SrZn2GaSn in Imm2, orthorhombic by PET-MAD-S 1.6 (machine-learned potential) => volume 21.9 Å³/atom
Y2LiSn in P4/mmm, tetragonal by DFT (r2SCAN) => volume 25.7 Å³/atom
ordered Mg0.5Zn0.5Se in R3m, rhombohedral, (0001)-plane biaxial strain: -1.5% by DFT-PBEsol => volume 23.8 Å³/atom
Ge4C in R3m, +2% biaxial strain in the (0001) plane by DFT (r2SCAN) => volume 19.0 Å³/atom
Ta2NbW3 in Cmmm, orthorhombic by r²SCAN+D3(BJ)-ATM => volume 16.7 Å³/atom
NaLi2BiCl6 in R3 by DFT (r2SCAN) => volume 23.6 Å³/atom
CuC4N2H4Cl2 in C2/m, monoclinic, at a pressure of 1.5 GPa by rVV10 => volume 10.9 Å³/atom; vs experimental value: CuC4N2H4Cl2 (C2/m) at ambient pressure: volume 11.66 Å³/atom (293 K, diffraction)
IrNi5 in Cmmm, -2.25% biaxial strain in the (010) plane by DFT (r2SCAN) => volume 11.1 Å³/atom